Computed values

Within r2SCAN, Mo2WTaP4 (Pmm2) (under biaxial strain of +0.8% in the (001) plane) is found to have a V/N of 14.9 Å³ per atom. Within PBE+D3(BJ), Ga2TeSe (P-3m1) (+1% biaxial strain in the (0001) plane) is found to have a relative change in the (0001) interplanar spacing of -0.579 %. GeCTe4 (C2) (at 2 GPa) was studied in PBE, where its V/N equals 28.4 Å³ per atom. Within PBEsol, CsMn2P2 (I4/mmm) is found to have a near-Fermi-level density of states (DOS, window half-width ≈ 0.2 eV) of 0.668 states/eV per atom, a DOS spin polarization near E_F of -68.76 % and a largest on-site spin moment of 1.813 μ_B. Experimentally, CsMn2P2 (I4/mmm) has an ordered moment of 2.94 μB (for Mn, at 3.5 K, by neutron diffraction, on a powder). Within r2SCAN, melilite-type MgSr2Ge2O7 is found to have an E_form of -2.65 eV atom⁻¹. TiO2 (I4/m) was studied in r2SCAN, where its computed band gap E_g equals 2.01 eV. Experiment gives TiO2 (phase not stated) a band gap of 3.2 eV (pure). Within PBE+D3(BJ), H2Sb2TiO6 (P-3m1) (remark: doubtful) is found to have an electron effective mass of 0.56 m_0. An atomically thin sheet of MoCrO6 was studied in PBE (remark: doubtful), where its valence band maximum below the vacuum level equals 8.34 eV. Within PBEsol, FeCl2 (R-3m) is found to have a near-Fermi-level density of states (DOS, window half-width ≈ 0.2 eV) of 0.757 states/eV per atom, an average electron speed at the Fermi level of 1.599 10⁵ m/s, a DOS spin polarization near E_F of -100 % and a largest on-site spin moment of 3.422 μ_B. As measured, it has an ordered moment of 4.4 μB (hexagonal, for Fe, neutron diffraction). Ba2CaZr3O9 (Cmmm) was studied in MACE-MPA-0 (machine-learned potential), where its E_form equals -3.33 eV atom⁻¹. Within PBEsol, an atomically thin sheet of ordered WS0.5Se1.5 (uniaxial strain of +3% in the sheet plane, transverse to the shortest primitive vector) is found to have a computed minimum vertical band gap of 1.451 eV. Within LDA, Cd7SeSTe5 (Cm) is found to have an E_form of -0.41 eV atom⁻¹. Within PBE+U, Eu3Sr2Ge10 (P-3m1) is found to have a largest on-site spin moment of 6.750 μ_B. pyrochlore Mn2In2O7 (ferromagnetically ordered) was studied in HSE06 (remark: doubtful: the step to a band edge, which was taken from another method's bands, may not hold here), where its computed band gap E_g equals 2.45 eV. Within PBE, ordered Al0.75In0.25As (P-43m) (uniaxial strain ∥ [110]: +1%) is found to have a ρ_calc of 4.112 g/cm3, an average nearest-neighbor distance ⟨d_NN⟩ of 2.513 Å, a d_min(Al–first shell) of 2.495 Å, a maximum distance from Al to its first-shell neighbors of 2.503 Å and an avg. transverse strain ε_T of -0.249 %. GeSn5N8 (F-43m) (+1.5% uniaxial strain along [001]) was studied in r2SCAN, where its computed band gap E_g equals 0.71 eV.